Computed values

Within HSE06 hybrid DFT, Ni5Cu in P-6m2, No. 187 (-0.75% biaxial strain in the (0001) plane) is found to have a theoretical E_gap of 0.0 eV. Within r2SCAN meta-GGA, Y3RuSn3Ge2 in P-62m, No. 189 is found to have a cell parameter a of 7.445 Å, a cell length c of 4.206 Å, a ρ of 7.150 g/cm³, an average nearest-neighbor distance ⟨dNN⟩ of 2.884 Å, a shortest center-to-vertex distance in the Y coordination polyhedron of 3.043 Å and a largest Y–ligand distance in the first coordination shell of 3.383 Å. CsNa2VSe4 in I-42m, No. 121 was studied in rSCAN (remark: doubtful: it includes the strain energy of another functional's geometry), where its ΔHf equals -1.1 eV atom⁻¹. Within DFT (PBEsol), MnPt3Ni4 in P4/mmm (+0.5% biaxial strain in the (001) plane) (remark: not the ground state) is found to have a cell parameter a of 2.698 Å, a cell length c of 13.80 Å, a ρ of 14.46 g/cm³, an average nearest-neighbor distance ⟨dNN⟩ of 2.550 Å, a shortest center-to-vertex distance in the Pt coordination polyhedron of 2.595 Å and a largest Pt–ligand distance in the first coordination shell of 2.698 Å. Within r2SCAN meta-GGA, MgCu2SiS4 in Pmn2_1, No. 31 (+0.75% biaxial strain in the (100) plane) is found to have a volume of 19 Å³/atom. In the lab, unstrained MgCu2SiS4 (Pmn21) shows a volume of 18.83 Å³/atom (293 K, diffraction). Within MS1, fcc argon is found to have an electron effective mass of 0.58 m₀. When it is measured, the electron mass is 0.45 m_e (solid, from Wannier series of CH3I impurity, impurity exciton spectra). FePdSe4 in C2/m, No. 12 (spins 120° spiral) was studied in HSE06 hybrid DFT, where its theoretical E_gap equals 0.0 eV. α-molybdenum diboride (-1% uniaxial strain along [1-100]) was studied in HSE06 hybrid DFT, where its theoretical E_gap equals 0.0 eV. Measurements on unstrained MoB2 (hexagonal, P6/mmm) find a band gap of 0 eV (metallic, no gap). Within DFT (PBEsol), MgIn2Se2Te2 in C2 is found to have a harmonic mean of the directional hole effective masses of 0.219 m₀, a Voigt–Reuss–Hill shear modulus of 13.79 GPa, a Hill Young's modulus EH of 35.35 GPa, a Poisson's ratio from the Hill-averaged bulk and shear moduli of 0.282 and an aggregate compressional wave velocity VP of 2.998 km s⁻¹. Lu2FeGaC in P4/mmm was studied in PBEsol+DMFT, where its max. long-lived d moment (PM state) equals 0.572 μ_B, its maximum equal-time d-shell moment equals 1.866 μ_B and its quasiparticle mass enhancement factor m*/mb equals 1.488. Zr2Pt2GaAl in P-6m2, No. 187 (+6.75% shear strain between [1-100] and [0001]) was studied in SG4, where its average DOS within approximately ±0.2 eV of the Fermi level equals 0.548 states/eV per atom, its elastic strain energy equals 10.27 meV/atom and its τ equals 3.077 GPa. NbMoSe4 in P-3m1, No. 164 (+1.5% uniaxial strain along [11-20]) was studied in r2SCAN+D3(BJ), where its volume equals 21 Å³/atom. MoTaS2Se2 in P-6m2, No. 187 (-0.8% biaxial strain in the (0001) plane) was studied in r2SCAN+D3(BJ), where its cell parameter a equals 3.285 Å, its cell length c equals 12.62 Å, its ρ equals 7.026 g/cm³, its average nearest-neighbor distance ⟨dNN⟩ equals 2.490 Å, its shortest center-to-vertex distance in the Ta coordination polyhedron equals 2.458 Å and its largest Ta–ligand distance in the first coordination shell equals 2.458 Å. Within PBEsol+DMFT, Hg2MnPN4 in Fmm2 is found to have a theoretical E_gap of 0.6 eV. CrPd2PtNi4 in P4/mmm was studied in r2SCAN meta-GGA (remark: not the ground state), where its average DOS within approximately ±0.2 eV of the Fermi level equals 1.431 states/eV per atom, its spin polarization ratio near the Fermi energy equals -14.22 % and its maximum spin magnetic moment on a single atom equals 3.100 μ_B. C16H10O4S10 in P-1, No. 2 (at 2 GPa) was studied in r2SCAN+D3(BJ), where its theoretical Eg (direct) equals 0.712 eV. Be2Sn2P3Sb in C2 was studied in r2SCAN meta-GGA, where its ΔHf equals -0.2 eV atom⁻¹. Within HSE06 hybrid DFT, C10H14O4Pt in P-1, No. 2 (at 1.5 GPa) is found to have a theoretical E_gap of 3.4 eV. Te2O3F2 in P-1, No. 2 (+1.2% uniaxial strain along [100]) was studied in rev-vdW-DF2, where its median energy of optical transitions equals 6.333 eV, its elastic strain energy equals 0.076 meV/atom and its stress along the uniaxial loading direction (positive for tension) equals 0.413 GPa. TiCu2Ga5 in I4/mmm, No. 139 (+1% biaxial strain in the (001) plane, other dimensions held) was studied in DFT (PBEsol), where its average DOS within approximately ±0.2 eV of the Fermi level equals 0.314 states/eV per atom, its elastic strain energy equals 1.922 meV/atom and its average in-plane stress (σxx + σyy)/2 (tensile > 0) equals 2.302 GPa. CuPbS3 in P21/m was studied in rev-vdW-DF2 (remark: doubtful: the cell's symmetry or starting geometry may have kept it from a lower structure), where its average DOS within approximately ±0.2 eV of the Fermi level equals 0.546 states/eV per atom. hafnium germanate in I-4m2, No. 119 was studied in r2SCAN meta-GGA, where its c13 equals 146.9 GPa, its c33 equals 276.1 GPa, its c44 equals 49.92 GPa, its Poisson's ratio from the Hill-averaged bulk and shear moduli equals 0.351, its aggregate compressional wave velocity VP equals 6.282 km s⁻¹ and its vt (polycrystal) equals 3.010 km s⁻¹. Within DFT (PBEsol), Au3Cu3Sn2 in Pmmm, No. 47 (remark: without LO-TO splitting) is found to have a top zone-centre optical mode of 168 cm⁻¹. AgInSTe in R3m, No. 160 was studied in DFT (PBEsol), where its average DOS within approximately ±0.2 eV of the Fermi level equals 0.322 states/eV per atom, its Voigt–Reuss–Hill shear modulus equals 8.83 GPa, its Hill Young's modulus EH equals 25.05 GPa, its c11 equals 63.70 GPa, its c12 equals 49.01 GPa and its c13 equals 40.24 GPa. lithium niobate in C2/m, No. 12 was studied in DFT (PBEsol), where its ρ equals 4.147 g/cm³, its average nearest-neighbor distance ⟨dNN⟩ equals 1.890 Å, its cell parameter a equals 9.294 Å, its cell length b equals 8.322 Å, its cell length c equals 6.125 Å and its β angle of the conventional unit cell equals 91.81 degrees. In experiments on LiNbO3 (R3c), the density is 4.65 g/cm³ (congruent composition). Within HSE06 hybrid DFT, tin telluride in F-43m, No. 216 (remark: doubtful: it includes the strain energy of another functional's geometry) is found to have an energy per atom referenced to the NiAs-type structure of 236.1 meV/atom. Within r2SCAN+SOC, BaNiCu2 in R3m, No. 160 is found to have an average DOS within approximately ±0.2 eV of the Fermi level of 0.536 states/eV per atom. Within PET-OMat-S (machine-learned potential), FeRhPdGa in F-43m, No. 216 is found to have a min. optical phonon freq. at Γ (imag. as negative) of 128.2 cm⁻¹. Within HSE06 hybrid DFT, Sc4AuNi2Zn in R-3m, No. 166 is found to have a volume of 18 Å³/atom. BST50 in Pmm2, No. 25 was studied in evGW0@r2SCAN, where its theoretical E_gap equals 4.3 eV. When Ba0.5Sr0.5TiO3 (alloy, Pm-3m) is measured, the optical gap is 3.96 eV (film). Ti6NbAl5 in P2/m (at 12 GPa) was studied in BLYP, where its average DOS within approximately ±0.4 eV of the Fermi level equals 0.782 states/eV per atom. Within DFT (PBEsol), ScPt5P in P4/mmm is found to have a theoretical E_gap of 0.0 eV.